- AuF5Fe (space group No. 2): r2SCAN+U calculated least direct gap 1.42 eV
- Cs2RbTaS4 (space group P212121): HSE06 hybrid DFT calculated least direct gap 3.91 eV, calculated band gap with spin-orbit coupling 3.89 eV, density 3.81 g/cm³, energy above competing phases 0 meV/atom
- CaCdP8 (space group No. 1): HSE06 hybrid DFT calculated least direct gap 1.44 eV
- Br6Cd2CsTl (space group No. 225): HSEsol calculated least direct gap 1.85 eV, calculated band gap with spin-orbit coupling 1.75 eV, density 5.39 g/cm³, energy above competing phases 58 meV/atom
- CsPt2ScTe6 (space group No. 162): HSE06 hybrid DFT calculated least direct gap 1.07 eV
- CsAlCl4 (cesium tetrachloroaluminate) (space group No. 88): HSE06 hybrid DFT calculated least direct gap 6.93 eV
- Mn4O5V (space group No. 11): r2SCAN+U calculated least direct gap 1.00 eV
- ordered Sr0.5Ca0.5S (space group No. 123): HSEsol calculated least direct gap 3.26 eV, density 3.22 g/cm³, energy above competing phases 30 meV/atom
- clinohedrite (CaZnSiO4·H2O): r2SCAN+rVV10 calculated least direct gap 4.33 eV
- Co2Fe2O11Sr5 (space group No. 139): r2SCAN+U calculated least direct gap 0.92 eV
- MgIn2Se4 (magnesium indium selenide) (space group No. 166): HSE06 hybrid DFT calculated least direct gap 1.35 eV, density 4.70 g/cm³, energy above competing phases -16 meV/atom
- Re3SbTe3 (space group No. 2): HSE06 hybrid DFT calculated least direct gap 0.76 eV
- NaNbO3 (sodium niobate) (space group No. 70): HSE06 hybrid DFT calculated least direct gap 5.21 eV [measured: NaNbO3 (Pbcm): smallest direct gap = 4.45 eV (295 K, spectroscopic ellipsometry)]
- BaCd2P2 (space group No. 141): DFT (PBE) calculated least direct gap 0.91 eV [measured: BaCd2P2 (P-3m1): band gap = 1.46 eV (powder, photoluminescence)]
- Au3CsO2 (space group No. 164): HSE06 hybrid DFT calculated least direct gap 3.15 eV
- CsCuTe (space group No. 63): HSEsol calculated least direct gap 2.68 eV, density 4.54 g/cm³, energy above competing phases 110 meV/atom
- BaGa2Se4 (space group Cccm): HSE06 hybrid DFT calculated least direct gap 2.96 eV
- As2Os3P4 (space group No. 58): HSE06 hybrid DFT calculated least direct gap 1.72 eV, calculated band gap with spin-orbit coupling 1.27 eV
- TlSnF3 (space group Cm): HSE06 hybrid DFT calculated least direct gap 4.14 eV
- KTlSn2S6 (space group P1): HSE06 hybrid DFT calculated least direct gap 2.48 eV
- AsAu3HgO4 (space group No. 1): HSE06+D3 calculated least direct gap 1.19 eV, density 11.10 g/cm³, energy above competing phases 240 meV/atom
- AgPS4Zn (space group No. 82): HSE06 hybrid DFT calculated least direct gap 3.68 eV [measured: AgPS4Zn (Pna21): band gap = 2.76 eV (powder, optical gap)]
- PbSb2Te4 (space group No. 166): r2SCAN+rVV10 calculated least direct gap 0.47 eV
- Cs6Pd2Pt (space group P-3m1): DFT (PBE) calculated least direct gap 1.01 eV
- SbAsO3 (space group P21/c): HSE06 hybrid DFT calculated least direct gap 4.71 eV
- TlSbTe2 (thallium antimony telluride) (space group No. 166): HSE06 hybrid DFT calculated least direct gap 0.42 eV
- As2AuBe2Na (space group No. 164): HSEsol calculated least direct gap 0.86 eV, density 6.35 g/cm³, energy above competing phases 179 meV/atom
- Ba8O18 (space group No. 69): HSE06 hybrid DFT calculated least direct gap 1.08 eV
- Y6PtI10 (space group P-1): HSE06 hybrid DFT calculated least direct gap 1.22 eV, calculated band gap with spin-orbit coupling 1.06 eV
- AuBr2Li (space group No. 166): HSE06 hybrid DFT calculated least direct gap 3.96 eV
- AlLiS4Si (space group No. 82): HSE06 hybrid DFT calculated least direct gap 4.28 eV
- Al2CN2Si (space group No. 160): HSE06 hybrid DFT calculated least direct gap 4.12 eV